Simulation summary

| crystal | space group | case | functional | remark | result | experiment |
|---|---|---|---|---|---|---|
| NaPt2S3 | R-3m | - | PET-OMAD-S+D3(BJ) (machine-learned potential) | - | E_f -0.7 eV atom⁻¹ | - |
| SrTiO3 | P21/m | - | PBEsol+DMFT | - | max. long-lived d moment (PM state) 0.028 μB; instantaneous d-shell moment (maximum over sites) 1.197 μB | - |
| Rb2NaCaF6 | Fm-3m | at 12 GPa | HSE06 | doubtful: a missing or small moment may come from starting with too little spin, or none | calculated band gap 0.0 eV | - |
| rutile SnO2 | - | -0.75% biaxial strain in the (100) plane | rigid-ion Morse (force field) | - | cell volume per atom 12 Å³/atom | unstrained SnO2 (P42/mnm): volume = 11.91 Å³/atom (diffraction) |
| Sc2InAlN4 | P3m1 | at 12 GPa | PBEsol | - | cell volume per atom 12 Å³/atom | - |
| TiNbGa2As2 | P4mm | on the lattice of TiNbSi2As2 | LDA | - | DOS within ~0.2 eV of EF 0.436 states/eV per atom | - |
| Y3PdIn2 | P-3m1 | - | PBEsol+DMFT | - | max. long-lived d moment (PM state) 0.026 μB; instantaneous d-shell moment (maximum over sites) 0.744 μB; m*/m_band 1.006 | - |
| SrAg2GaGe | Imm2 | - | PET-OMat-S (machine-learned potential) | - | compression modulus 53 GPa | - |
| stannite Cu2CdSiTe4 | - | - | PBEsol | - | calculated direct band gap 0.387 eV | - |
| Lu2Mn3Fe | R-3m | - | SevenNet-0 (machine-learned potential) | without LO-TO splitting | highest optical phonon frequency at Γ 229 cm⁻¹ | - |
| LiAgGa2Se3Te | P1 | - | PET-MAD-S 1.6 (machine-learned potential) | without LO-TO splitting | highest optical phonon frequency at Γ 335 cm⁻¹ | - |
| B19 VPt | - | - | PBEsol | - | vt (polycrystal) 2.988 km/s; Debye temperature derived from elastic moduli 414.2 K | - |
| HfTi2N2 | Immm | at 10 GPa | HISS | - | DOS within ~0.2 eV of EF 0.277 states/eV per atom | - |
| Zr8CuAgGa2 | P422 | - | optB88-vdW | - | calculated band gap 0.0 eV | - |
| GeBi2Te4 | R-3m | - | SCAN+rVV10 | - | E_f -0.1 eV atom⁻¹ | formation enthalpy = -114 kJ/mol |
| TiSiC2 | P63mc | - | PBEsol | without LO-TO splitting | highest optical phonon frequency at Γ 793 cm⁻¹ | - |